Simulation summary

YbI2 [Pnnm, no. 58] was studied in HSE06+BSE, where its refractive index at λ = 589 nm from the Bethe–Salpeter equation equals 2.212.
Within G0W0+BSE, BaSnCl4 [P4/mmm] is found to have a refractive index at λ = 589 nm from the Bethe–Salpeter equation of 2.037.
InAlO3 [R3c, no. 161] (biaxially strained by -1.5% in the (0001) plane) was studied in G0W0+BSE, where its refractive index at λ = 589 nm from the Bethe–Salpeter equation equals 1.949.
Within HSE06+BSE, calcio-olivine (Ca2SiO4) is found to have a refractive index at λ = 589 nm from the Bethe–Salpeter equation of 1.713. Experimentally, Ca2SiO4 (Pnma) has a refractive index of 1.646 (γ, middle principal value, clinker mineral).
Within HSE06+BSE, LaYO3 [P-6m2] (+1.6% biaxial strain in the (0001) plane) is found to have a refractive index at λ = 589 nm from the Bethe–Salpeter equation of 1.927.
Na2SrSe2 [P-3m1] was studied in HSE06+BSE, where its refractive index at λ = 589 nm from the Bethe–Salpeter equation equals 2.482.
fluorite-type SiO2 [Fm-3m] was studied in HSE06+BSE, where its refractive index at λ = 589 nm from the Bethe–Salpeter equation equals 1.996. In the lab, SiO2 (quartz) shows a refractive index of 1.544 (at 589 nm, single tabulated index).
Within HSE06+BSE, LaBiSc2O6 [Pmn21, no. 31] is found to have a refractive index at λ = 589 nm from the Bethe–Salpeter equation of 2.475.
Kr [P63/mmc] (at 8 GPa) was studied in HSE06+BSE, where its refractive index at λ = 589 nm from the Bethe–Salpeter equation equals 1.762. Experiment gives Kr (solid, Fm-3m) at ambient pressure a refractive index of 1.346 (at 546.1 nm, solid at the triple point).
ordered Si0.75Ge0.25C [Amm2, no. 38] (at a pressure of 6 GPa) was studied in HSE06+BSE, where its refractive index at λ = 589 nm from the Bethe–Salpeter equation equals 2.708.
Within HSE06+BSE, spinel Mg2GeO4 (at a pressure of 5 GPa) is found to have a refractive index at λ = 589 nm from the Bethe–Salpeter equation of 1.826. Experiment gives Mg2GeO4 (Fd-3m) at ambient pressure a refractive index of 1.769 (powder, at 589 nm, grain immersion in white light).
Within G0W0+BSE, ordered Ge1.5Si1.5N4 [R3, no. 146] (+1.5% uniaxial strain parallel to [0001]) is found to have a refractive index at λ = 589 nm from the Bethe–Salpeter equation of 2.183.
Within G0W0+BSE, ZrSn2O6 [P-31m, no. 162] is found to have a refractive index at λ = 589 nm from the Bethe–Salpeter equation of 2.082.
Pb2AlNbO6 [Fm-3m, no. 225] (-1.2% uniaxial strain parallel to [110]) was studied in HSE06+BSE, where its refractive index at λ = 589 nm from the Bethe–Salpeter equation equals 2.630.
Within G0W0+BSE, A-type La2O3 is found to have a refractive index at λ = 589 nm from the Bethe–Salpeter equation of 2.163. When it is measured, the refractive index is 1.89 (at 2000 nm).
CF-type CaAl2O4 was studied in HSE06+BSE, where its refractive index at λ = 589 nm from the Bethe–Salpeter equation equals 1.885. Experimentally, CaAl2O4 (P21/c) has a refractive index of 1.643 (at 589 nm).
Within G0W0+BSE, HfSi5N8 [I-4] (+2% biaxial strain in the (001) plane) is found to have a refractive index at λ = 589 nm from the Bethe–Salpeter equation of 2.300.
Within HSE06+BSE, rhombohedral LaGaO3 [R-3c, no. 167] (at a pressure of 4.5 GPa) is found to have a refractive index at λ = 589 nm from the Bethe–Salpeter equation of 2.169.
Within HSE06+BSE, BaPbZn2O2S2 [P3m1] is found to have a refractive index at λ = 589 nm from the Bethe–Salpeter equation of 2.666.
CaZrO3 [R-3c] was studied in HSE06+BSE, where its refractive index at λ = 589 nm from the Bethe–Salpeter equation equals 2.108. As measured, CaZrO3 (orthorhombic perovskite, Pnma) has a refractive index of 2.05 (at 589 nm, least principal value).
Within HSE06+BSE, Ruddlesden-Popper Sr2SnO4 [I4/mmm, no. 139] (at a pressure of 3 GPa) is found to have a refractive index at λ = 589 nm from the Bethe–Salpeter equation of 2.030.
Ca2SnO4 [Pbam, no. 55] (biaxially strained by +3% in the (001) plane) was studied in HSE06+BSE, where its refractive index at λ = 589 nm from the Bethe–Salpeter equation equals 2.031.
Y3ScO6 [R-3, no. 148] (biaxially strained by +2.25% in the (10-10) plane) was studied in HSE06+BSE, where its refractive index at λ = 589 nm from the Bethe–Salpeter equation equals 2.059.
TiTeSe4O12 [P-1] was studied in HSE06+BSE, where its refractive index at λ = 589 nm from the Bethe–Salpeter equation equals 2.406.